crystal	symmetry	case	measured	functional	remark	result
Sn3SiO8	C2/m, No. 12	-	-	DFT (PBEsol)	-	theoretical energy band gap 1.4 eV
PbNdZnTaO6	F-43m, No. 216	-	-	DFT (PBE)	-	theoretical energy band gap 0.0 eV
NbO2	I41/a, No. 88	-	NbO2 (tetragonal, I41/a): density 5.9 g/cm³ (theoretical density)	r2SCAN meta-GGA	-	lattice parameter along the a axis 9.686 angstrom; lattice constant c 5.991 angstrom; ρ_calc 5.905 g/cm3; ⟨dNN⟩ 1.952 angstrom; minimum first-shell distance around O 1.924 angstrom; d_max from O to its first coordination shell 2.180 angstrom
W2GeSi3	I41md, No. 109	-1% uniaxial strain along [001]	-	r2SCAN+rVV10	doubtful	electronic DOS in a window of about ±0.4 eV centered on the Fermi energy 0.112 states/eV per atom
SnSi3O8	P3m1	on the lattice of GeSi3O8	-	HSE06 hybrid DFT	-	theoretical energy band gap 5.6 eV
Hf4CP4	I4/mmm	-2.4% biaxial strain in the (001) plane	-	DFT (PBEsol)	-	lattice parameter along the a axis 4.445 angstrom; lattice constant c 20.84 angstrom; ρ_calc 6.855 g/cm3; ⟨dNN⟩ 2.407 angstrom; minimum first-shell distance around Hf 2.223 angstrom; d_max from Hf to its first coordination shell 2.521 angstrom
NbMo3O8	Cmmm, No. 65	-	-	r2SCAN meta-GGA	-	electronic DOS in a window of about ±0.4 eV centered on the Fermi energy 0.329 states/eV per atom
RuPd2Co3Si3	Amm2, No. 38	+0.75% shear strain between [001] and [100]	-	DFT (PBEsol)	-	electronic DOS in a window of about ±0.2 eV centered on the Fermi energy 0.878 states/eV per atom; spin polarization near the Fermi level -30.14 %; maximum spin magnetic moment on a single atom 0.788 μB; total energy per atom referenced to zero strain 0.211 meV per atom; shear stress σs 0.742 GPa
chalcopyrite AgInSe2	I-42d	-	volume 27.27 Å³/atom (diffraction)	PET-MAD-S 1.6 (machine-learned potential)	-	V/N 28 Å³/atom
CoHfTa2O8	P2, No. 3	-	-	r2SCAN meta-GGA	-	maximum spin magnetic moment on a single atom 2.710 μB
Fe3Ga	I4/mmm, No. 139	-	-	DFT-LDA	not the ground state	theoretical energy band gap 0.0 eV
Ba2ZrSnO6	P4/mmm, No. 123	P4/mmm order with 67% unlike pairs	-	LAK	doubtful: it includes the strain energy of another functional's geometry	configurational energy (Fm-3m ordering taken as zero) 7.354 meV per atom
cubic LaAlO3	-	+3% biaxial strain in the (111) plane	unstrained LaAlO3 (Pm-3m): volume 11.11 Å³/atom (diffraction)	DFT (PBE)	-	V/N 12 Å³/atom
Sc3BSn	Pm-3m, No. 221	-	volume 19.10 Å³/atom (diffraction)	BLYP	-	V/N 21 Å³/atom
KRbCd2F6	Fm-3m, No. 225	-	-	DFT (PBEsol)	-	theoretical direct band gap 2.978 eV
Mg2CdZnS4	Cm, No. 8	-	-	DFT (PBEsol)	-	harmonic average of the effective mass of holes over crystal directions 0.500 m0; polycrystalline shear modulus in the Voigt-Reuss-Hill approximation 20.06 GPa; E_Hill 54.41 GPa; polycrystalline Poisson's ratio ν (Hill average) 0.356; longitudinal acoustic velocity (polycrystalline average) 5.208 km/s